Calculated properties

When AlCu3 (Pmm2) is calculated with RPBE (remark: doubtful), the Fermi velocity averaged over the Fermi surface is 9.240 10⁵ m/s.

When Cu₂NiSn (P6̄m2) is calculated with DFT (r2SCAN), the V/N is 15.7 Å³/atom. When Cu2NiSn (Fm-3m) is measured, the volume is 13.26 Å³/atom (diffraction).

We ran PET-MAD-S 1.6+D3(BJ) (machine-learned potential) on Bi3SbSe3Te3 (R3m) and found that its C44 is 20.32 GPa.

When MnRu₃ (P4/mmm) is calculated with DFT (PBEsol) (remark: doubtful), the ΔHf is 0.10 eV atom⁻¹.

When Al₅As₇In₂ (I4̄m2) is calculated with DFT (PBEsol), the ΔHf is -0.35 eV atom⁻¹.

We ran DFT (PBEsol) on a two-dimensional crystal of NbS₂TaTe₂ (remark: doubtful) and found that its work function Φ is 4.93 eV.

When a two-dimensional crystal of vanadium disulfide (uniaxially strained in-plane by +3%, normal to a shortest lattice vector, remaining dimensions unchanged) is calculated with RPBE, the electronic DOS in a window of about ±0.2 eV centered on the Fermi energy is 0.269 states/eV per atom, the spin polarization P close to the Fermi level is -16.46 % and the largest local spin magnetic moment μ_spin is 0.899 μB.

We ran PET-OMat-S (machine-learned potential) on K₃NaPb₈ (P3m1) (remark: without LO-TO splitting) and found that its highest-frequency Γ mode without LO–TO splitting is 104 cm-1.

When STeW (P6̄m2) (biaxially strained by -2.4% in the (0001) plane) is calculated with PET-MAD-S 1.6+D3(BJ) (machine-learned potential), the V/N is 20.4 Å³/atom.

When W5GeSi2 (Ima2) (+1.2% biaxial strain in the (100) plane) is calculated with DFT (PBEsol), the V/N is 14.7 Å³/atom.

When Sr3SnTi2O9 (Cmmm) (+0.8% biaxial strain in the (001) plane) is calculated with rigid-ion Morse (force field), the energy relative to the unstrained structure is 1.401 meV per atom and the avg. in-plane stress (+ = tension) is 2.205 GPa.

We ran PET-OMat-S (machine-learned potential) on Al₂LaO₆Ti (I4̄2m) and found that its V/N is 10.3 Å³/atom.

We ran optB88-vdW on AgSbSn2O6 (R3) (remark: doubtful: it relaxed to a cell whose proportions differ from the given one's by over 8%) and found that its V/N is 14.4 Å³/atom.

We ran SevenNet-l3i5 (machine-learned potential) on Y2GaVO7 (Cm) (-1.5% uniaxial strain along [010]) and found that its V/N is 14.9 Å³/atom.

We ran PBE+D3 on a sheet of AuCl (+0.5% biaxial strain in its plane) and found that its EA is 3.52 eV.

We ran DFT (PBEsol) on CdPb₃S₄ (R3̄m) and found that its calculated bandgap energy is 0.50 eV.

We ran DFT (PBEsol) on AuMn (Pm3̄m) (lattice parameters set to VMn values) and found that its average nearest-neighbour interatomic distance is 2.457 Å and its avg. NN distance at the Au site (8 neighbors) is 2.457 Å.

We ran DFT-LDA on Al₃B₃N₅Sb (P3m1) (remark: doubtful: the cells may differ in a second way, such as a distortion that only some of them made, so their differences needn't come from the stated change) and found that its electronic DOS in a window of about ±0.4 eV centered on the Fermi energy is 0.141 states/eV per atom.

When S₃SeTiV (P3m1) (lattice parameters set to TiMoS₃Se values) is calculated with r2SCAN+rVV10, the magnetization M is 0.16 Bohr magnetons per atom.

When BiNa₆P (R3̄m) is calculated with DFT (PBEsol), the V/N is 24.2 Å³/atom.

When NiAs-type vanadium monosulfide (P6₃/mmc) is calculated with DFT (r2SCAN), the V/N is 13.3 Å³/atom. Experiment gives it a volume of 14.21 Å³/atom (diffraction).

We ran PW91 on Li₂NbO₆Ta (R3̄) (-2% [11̄00] uniaxial strain) and found that its energy relative to the unstrained structure is 2.985 meV per atom and its uniaxial stress (+ tensile, − compressive) is -4.351 GPa.

We ran PET-OMat-S (machine-learned potential) on ClPW (P6̄m2) (remark: doubtful: it includes the strain energy of another functional's geometry) and found that its ΔHf is 0.02 eV atom⁻¹.

When InGa4YN6 (P3m1) (-1.5% biaxial strain in the (0001) plane) is calculated with PBEsol0, the calculated lowest direct band-gap energy E_dir is 2.522 eV.